Q: What does PBE give for Y2Mn2N3Cl3 [P-6m2]?
A: The volume is 18 Å³ per atom.

Task: estimate the optB86b-vdW result for NbWIr6 [P-6m2] (-1% uniaxial strain along [0001]).
Answer: density of states within about 0.2 eV of the Fermi level 0.439 states/eV per atom

Q: What does PBE+U give for Na2Co4Zn2O7 [P42nm]?
A: The net moment is 0.0 μB per atom.

Task: estimate the LDA result for S5 Se2 Sn4 Te1 [Cm] (remark: doubtful: it includes the strain energy of another functional's geometry).
Answer: energy of formation -0.4 eV per atom

Task: estimate the rVV10 result for Pd1 S4 Zr1 [P2/m] (biaxial ε∥ = +1.2%, (100) plane).
Answer: energy relative to the unstrained cell 2.299 meV/atom and mean in-plane stress, positive in tension 1.453 GPa

Task: estimate the r2SCAN result for cubic rubidium selenide (pressure: 2 GPa).
Answer: volume 39 Å³ per atom
Measurements on Rb2Se (Fm-3m) at ambient pressure find a volume of 42.97 Å³/atom (diffraction).

Task: estimate the PBEsol result for Ga3 N4 Sc1 [Pm-3m].
Answer: lowest optical phonon at the zone centre (negative if imaginary) 135.6 cm⁻¹

Task: estimate the rVV10 result for Bi2TeSe [P3m1] (remark: doubtful: the gap is so narrow that the bands may be crossed or inverted).
Answer: theoretical band gap 0.0 eV

Task: estimate the MS2 result for As1 Ga1 In1 P1 [R3m] (+1.5% (0001) biaxial strain, out-of-plane dimension fixed).
Answer: theoretical band gap 0.3 eV

Task: estimate the SevenNet-l3i5 (machine-learned potential) result for PdNiZnAg [Cm].
Answer: volume 15 Å³ per atom

Q: What does GLLB-SC give for Ge4SSe2Te [Pm] (+4.5% uniaxial strain along [010], other dimensions held)?
A: The hole mass (harmonic mean over directions) is 0.528 m_e.

Task: estimate the PET-OMat-S (machine-learned potential) result for Mg2 S4 Se1 Zn3 [R3m].
Answer: lowest optical phonon at the zone centre (negative if imaginary) 38.49 cm⁻¹